Computed values

Ti₅MoCo₄ (P4/mmm); MACE-MPA-0 (machine-learned potential); bulk modulus B 163 GPa
WPd₃ (P6₃/mmc); DFT (LDA); V/N 14.3 Å³/atom
Ag2HgSnS3Se (Cm), +1% uniaxial strain along [010]; AM05; E_strained − E_unstrained 0.329 meV per atom; uniaxial normal stress (compression negative) 0.434 GPa
ZrTaW₂Ge₂ (P4mm); PET-OMat-S (machine-learned potential) (remark: without LO-TO splitting); highest-frequency Γ mode without LO–TO splitting 253 1/cm
BaSr₂Tl₄O₉ (R32); DFT-PBEsol; V/N 16.2 Å³/atom
Ta₂PtPd (Cmmm), (001)-plane biaxial strain: +1.5%, cell clamped out of plane; DFT (r2SCAN); average nearest-neighbour interatomic distance 2.797 angstrom; min. Pt–1NN distance 2.797 angstrom; longest Pt–neighbour distance in the first coordination sphere 2.883 angstrom
Cd2Zn5Te7 (R3m); Stillinger-Weber (force field); G_VRH 20.54 GPa; E_Hill 54.21 GPa; single-crystal elastic constant C11 84.48 GPa; single-crystal elastic constant C12 37.91 GPa; single-crystal elastic constant C13 32.57 GPa; single-crystal elastic constant C33 76.19 GPa
Ca₃Al₂Te₆ (R3); MACE-MPA-0 (machine-learned potential); formation energy per atom -0.95 eV atom⁻¹
Ca₂La₂O₂S₃ (C2/m); MACE-MPA-0 (machine-learned potential); G_VRH 25.85 GPa; E_Hill 67.43 GPa; Poisson's ratio νH in the Hill approximation 0.304; speed of sound (longitudinal, polycrystalline) 4.897 km s⁻¹; vt (polycrystal) 2.599 km s⁻¹; elastic Debye temperature θD 302.2 K
Mg₆TeS₅ (Cm); PET-OMat-S+D3(BJ) (machine-learned potential) (remark: without LO-TO splitting); highest-frequency Γ mode without LO–TO splitting 400 1/cm
Ta₂WO₈ (Cm), lattice parameters set to V₂WO₈ values; DFT (r2SCAN); calculated band gap Eg 2.41 eV
KClF₆ (R3̄), +2.25% uniaxial deformation along [112̄0], cell otherwise fixed; SevenNet-l3i5 (machine-learned potential) (remark: doubtful); E_strained − E_unstrained 0.644 meV per atom; uniaxial normal stress (compression negative) 0.580 GPa
AuCuF₆ (R3̄), applied [0001]–[112̄0] shear of +4.5%; HISS; calculated direct gap Eg,dir 0.585 eV; E_strained − E_unstrained 0.543 meV per atom; shearing stress (τ) 0.504 GPa
Ba2HfS2Se2 (I4/mmm); DFT (LDA) (remark: doubtful: it includes the strain energy of another functional's geometry); formation energy per atom -2.12 eV atom⁻¹
Mn₃Ge (Fm3̄m); MACE-MPA-0 (machine-learned potential); V/N 12.0 Å³/atom
TaNb₂Au₆ (R3̄m), at 4 GPa; r2SCAN+SOC; density of states within about 0.2 eV of the Fermi energy 0.271 states/eV per atom
InGeBiS (P3m1); PBEsol+D3(BJ); calculated band gap Eg 0.37 eV
ZrTiPd (P4/nmm); r2SCAN-L; calculated band gap Eg 0.00 eV
ZnTeO₄ (P2/c), +2.4% biaxial strain parallel to (010); r2SCAN+D3(BJ)-ATM+SOC; calculated direct gap Eg,dir 1.570 eV
CaMgAg₄Se₈ (I4̄); WC (remark: doubtful: it includes the strain energy of another functional's geometry); CaAg₂Se₄–MgAg₂Se₄ mixing energy (I41/a endmembers as reference) 0.747 meV per atom
Ti₂MoC (C2/m); HISS; calculated band gap Eg 0.00 eV
MoPt₂ (Immm), uniaxially strained by -1% along [010]; HSEsol+SOC; V/N 14.5 Å³/atom [expt.: unstrained MoPt2 (Immm): volume = 15.06 Å³/atom (diffraction)]
KAgC₂ (P4/mmm), -1.5% biaxial strain parallel to (110); DFT (r2SCAN); V/N 23.3 Å³/atom
Ca₃As₂P (P6̄2m), +1.5% uniaxial deformation along [0001], cell otherwise fixed; SevenNet-0 (machine-learned potential) (remark: without LO-TO splitting); highest-frequency Γ mode without LO–TO splitting 379 1/cm